Simulation summary

rhombohedral Rb₃NbSe₃Te (space group R3m) by DFT (LDA) → orientationally averaged effective hole mass (harmonic average) 1.651 mₑ
Pd5Zn (space group P-62m) by PET-MAD-S 1.6 (machine-learned potential) → Voigt–Reuss–Hill shear modulus 36.36 GPa, VRH Young's modulus 101.6 GPa, elastic stiffness c11 217.2 GPa, elastic stiffness c12 156.4 GPa, elastic stiffness c13 119.4 GPa, elastic stiffness c33 254.5 GPa
orthorhombic Cs₄Zn₄AsP₃ (space group Imm2) by MACE-MPA-0 (machine-learned potential) → formation energy -0.42 eV/atom
HfSiO4 (space group F-43m) by SevenNet-l3i5 (machine-learned potential) → volume per atom 23.4 Å3/atom; vs measured: HfSiO4 (I41/amd): volume = 10.73 Å³/atom (diffraction)
monoclinic Sc₂PbGe (scandium lead germanide) (space group Pm) by PET-OMAD-S (machine-learned potential) → maximum phonon frequency at Γ (simulation cell) 259.1 cm-1, alloy formation enthalpy from the Cmcm parent compounds ScPb and ScGe 88.60 meV atom⁻¹
InCu2Sn4 (space group R-3m), -1% biaxial strain in the (11-20) plane by DFT-PBEsol → lowest ω_opt(Γ) (< 0 if imaginary) 54.71 cm-1
ReNb2S2Se4 (space group P3m1) by DFT (LDA) (remark: doubtful) → formation energy -0.69 eV/atom
tetragonal ScZr₂ZnN (scandium zirconium zinc nitride) (space group P4/mmm) by hybrid DFT (HSE06) → formation energy -0.95 eV/atom
PtIr2 (space group P-3m1) by HSE12 → average DOS within approximately ±0.2 eV of the Fermi level 0.701 states/eV per atom, average vF 7.597 10⁵ m/s
B1 SrS by DFT-PBEsol → incompressibility 53 GPa; vs measured: bulk modulus = 58 GPa
cubic VCoSb (vanadium cobalt antimonide) (space group F-43m), at 2.5 GPa by WC → computed energy gap 0.00 eV
MgNbNi2 (space group P4/mmm) by HSEsol (remark: doubtful) → average DOS within approximately ±0.2 eV of the Fermi level 0.401 states/eV per atom, average vF 5.222 10⁵ m/s
trigonal WRuAl intermetallic (space group P3₁12), on the lattice of WCuAl by hybrid DFT (HSE06) → average DOS within approximately ±0.2 eV of the Fermi level 0.491 states/eV per atom
cubic FeTaF₆ (iron tantalum fluoride) (space group Fm-3m) by r²SCAN+rVV10 → formation energy -2.89 eV/atom
monoclinic BiSeBr (space group P2₁/m), +1.12% shear strain between [010] and [100] by r²SCAN+D3(BJ) (remark: without LO-TO splitting) → top zone-centre optical mode 183 cm-1; vs measured: BiSeBr (Pnma): highest zone-centre phonon = 180 cm⁻¹ (film, Raman)
hexagonal Y₃NiLi₂Al₃ intermetallic (space group P-62m) by HSEsol → magnetic moment 0.17 Bohr magnetons per atom
KRhSe2 (space group R-3m) by DFT (LDA) → volume per atom 21.5 Å3/atom
Ga5Al3P8 (space group R3m) by PET-OMAD-S (machine-learned potential) → formation energy -0.46 eV/atom
tetragonal ZrCuGeSi (space group P4/nmm) by HSEsol → lowest ω_opt(Γ) (< 0 if imaginary) 105.5 cm-1
orthorhombic PtB₂ (platinum boride) (space group Pmmn) by PET-MAD-S 1.6 (machine-learned potential) → formation energy 0.17 eV/atom
trigonal YHf₂N₃ (yttrium hafnium nitride) (space group P-3m1), +1% uniaxial strain along [0001] by DFT-PBEsol → average DOS within approximately ±0.2 eV of the Fermi level 0.249 states/eV per atom, ΔE vs. the undeformed cell 1.415 meV atom⁻¹, σ (uniaxial, tension positive) 3.675 GPa
trigonal K₂ThI₆ (potassium thorium iodide) (space group P-31m) by PET-OMat-S+D3(BJ) (machine-learned potential) → incompressibility 8 GPa
tetragonal Ag₄TiTe₄ (silver titanium telluride) (space group I-42m) by DFT (r2SCAN) → orientationally averaged effective hole mass (harmonic average) 0.798 mₑ
Cu5AuIn2 (space group I4/mmm) by WC → average DOS within approximately ±0.2 eV of the Fermi level 0.275 states/eV per atom